Calculated properties

Calculations on a film, in (001) orientation, of ZnSnSb₂ (ca. 14 Å thick, outermost antimony exchanged for phosphorus) with DFT-PBEsol yield an electron work function of 5.24 eV.

Calculations on the ScAlN₂ (112̄0) surface (P3m1) (5.0 Å slab) with hybrid DFT (HSE06) yield an ionization potential (IP) of 4.89 eV.

Calculations on the chalcopyrite CuAlTe₂ (110) surface (8.5 Å slab) with WC yield an electron affinity χ of 3.89 eV.

With WC, we obtain for w-BN (P63mc) a calculated energy gap of 4.98 eV. In the lab, BN (phase not stated) shows a band gap of 6.0 eV (indirect).

Calculations on HfTa₃O₈ (I4/mmm) with DFT-PBEsol yield a formation energy of -2.72 eV per atom.

Calculations on MAX-phase Mo₂GaC with DFT (LDA) yield a density of electronic states g(E) within roughly 0.4 eV on either side of the Fermi level of 0.583 states/eV per atom.

Calculations on the HfZrN₂ (110) surface (P4/mmm) (9.0 Å slab) with DFT-PBEsol yield a density of electronic states g(E) within roughly 0.2 eV on either side of the Fermi level of 0.396 states/eV per atom.

With DFT (r2SCAN), we obtain for ZrSi₂ (Cmcm) an a-axis lattice constant of 3.688 Å, a lattice parameter b of 14.86 Å and a c lattice constant of 3.667 Å. When ZrSi2 (Cmcm) is measured, a = 3.706, b = 14.735, c = 3.672 Å (diffraction, on the paper's own axes).

With DFT-PBEsol, we obtain for the CdZn₄Te₅ (100) surface (I4̄m2) (8.9 Å slab) (remark: doubtful: it includes the strain energy of another functional's geometry) a specific surface energy of 0.31 J m⁻².

With DFT-PBE, we obtain for the CoNiSi₄ (100) surface (P4/nmm) (7.6 Å slab) an electron work function of 4.94 eV.

With DFT (LDA), we obtain for a sheet of In3GaSe3S (Cm) (1 layer) (remark: doubtful) an electron affinity χ of 4.36 eV.

With DFT-PBEsol, we obtain for ZnCdGeSiO₆ (R3) an average electron effective mass of 0.25 m_e.

With DFT (LDA), we obtain for L11 NiCu an a-axis lattice constant of 2.446 Å, a c lattice constant of 12.07 Å, a crystallographic density Dx of 9.743 g/cm³, a mean nearest-neighbour distance of 2.446 Å and a shortest interatomic distance of 2.446 Å.

With TPSS, we obtain for a neutral Al-on-Pd antisite defect (Al_Pd) in delta-Pd₂Al₃ (P3̄m1) (calculated in a cell of 30 atoms) a density of electronic states g(E) within roughly 0.4 eV on either side of the Fermi level of 0.217 states/eV per atom.

Calculations on In-site Cd (Cd_In) (next to 1 As and 3 P) in In₂AsP (P3m1) (1/18 substitution) with PET-OMat-S (machine-learned potential) yield a ΔE_sub of 0.49 eV.

With r2SCAN+rVV10, we obtain for Ni-site In (In_Ni) in NiZrF₆ (Fm3̄m) (1/4 substitution) (remark: doubtful: the moment doesn't fit the electron count, so bands are partly filled on this k-mesh) a net spin magnetic moment per cell of 5.3 Bohr magnetons and a maximum atom-resolved spin moment of 1.556 Bohr magnetons.

With DFT (r2SCAN), we obtain for C-site B (B_C) in Hf₃CN₂ (C2/m) (1/5 substitution) a density of electronic states g(E) within roughly 0.4 eV on either side of the Fermi level of 0.225 states/eV per atom.

Calculations on a neutral Cu-site vacancy (V_Cu) in C15 MgCu₂ (calculated in a cell of 24 atoms) with SCAN yield a density of electronic states g(E) within roughly 0.4 eV on either side of the Fermi level of 0.365 states/eV per atom.

With DFT-PBE, we obtain for a neutral Si-on-N antisite defect (Si_N) in Hf₄SiCN₂ (C2/m) (calculated in a cell of 24 atoms) an avg. 1NN radial relaxation around the defect (+ outward, − inward) of 0.094 Å and a displacement d_max of the most displaced host atom of 0.131 Å.

With DFT-PBE, we obtain for the Sc₂GaN₃ (010) surface (Immm) (4.5 Å slab) an electron affinity χ of 2.68 eV.

Calculations on Hf3ZrS8 (P-3m1) with GLLB-SC yield a calculated direct band gap of 1.847 eV.

Calculations on a neutral Hf-on-Zr antisite defect (Hf_Zr) in HfZr₂CN₂ (P3̄m1) (calculated in a cell of 24 atoms) with DFT-PBEsol yield a density of electronic states g(E) within roughly 0.4 eV on either side of the Fermi level of 0.289 states/eV per atom.

Calculations on S-site As (As_S) in Li₃NbS₄ (P4̄3m) (1/16 substitution) with DFT (r2SCAN) yield a net spin magnetic moment per cell of 0.998 Bohr magnetons and a maximum atom-resolved spin moment of 0.329 Bohr magnetons.

Calculations on the neutral P self-interstitial (Pᵢ) in In₃P₂Sb (P3m1) (in-plane biaxial strain of +2%, (0001) orientation (pseudocubic {111}), 24-atom simulation cell, elemental phases as reference) with PBE+D4 (remark: doubtful: it includes the strain energy of another functional's geometry) yield a defect formation enthalpy ΔHf of 1.76 eV.

With rSCAN, we obtain for GaAlAs₂ (P3m1) a calculated largest spacing between adjacent energy levels near the Fermi level of 1.351 eV and a calculated energy of the lowest unoccupied state relative to the highest occupied state of 1.351 eV.

With DFT-PBE, we obtain for F-site H (H_F) in silver subfluoride (Ag₂F) (P3̄m1) (dopant: H, 25%) (remark: doubtful) a density of electronic states g(E) within roughly 0.4 eV on either side of the Fermi level of 0.163 states/eV per atom.

Calculations on a neutral Se-on-S antisite defect (Se_S) in a sheet of WSSe (biaxial strain ε∥ = -1%, cell size 36 atoms) with DFT-PBE (remark: doubtful) yield an electron affinity χ of 3.29 eV.

Calculations on the MoPt2-type VPt₂ (001) surface (16.9 Å slab) with DFT-PBE yield a specific surface energy of 2.19 J m⁻².

With DFT-PBE, we obtain for a neutral Sn-on-Si antisite defect (Sn_Si) (site 7 of 11) in SnSi₁₁ (Cm) (supercell of 36 atoms, under silicon-rich conditions) a defect formation enthalpy ΔHf of -1.11 eV.

Calculations on La-site Sr (Sr_La) in rock-salt LaAs (Fm3̄m) (1/27 substitution) with revPBE (remark: doubtful: it includes the strain energy of another functional's geometry) yield a ΔE_sub of 1.16 eV.

Calculations on a neutral Si-on-Ti antisite in TiPtSi (Pnma) (24-atom cell, from the pure elements) with DFT (r2SCAN) yield a defect formation enthalpy ΔHf of 4.15 eV.

With r2SCAN+D3(BJ), we obtain for WMo3S6Se2 (Pmm2) an a-axis lattice constant of 3.201 Å, a lattice parameter b of 12.55 Å and a c lattice constant of 5.542 Å.